Calculated properties

When KBiO2 (C2/c) is calculated with PET-MAD-S 1.6 (machine-learned potential), the volume is 19.1 Å³/atom. Experiment gives it a volume of 18.92 Å³/atom (diffraction).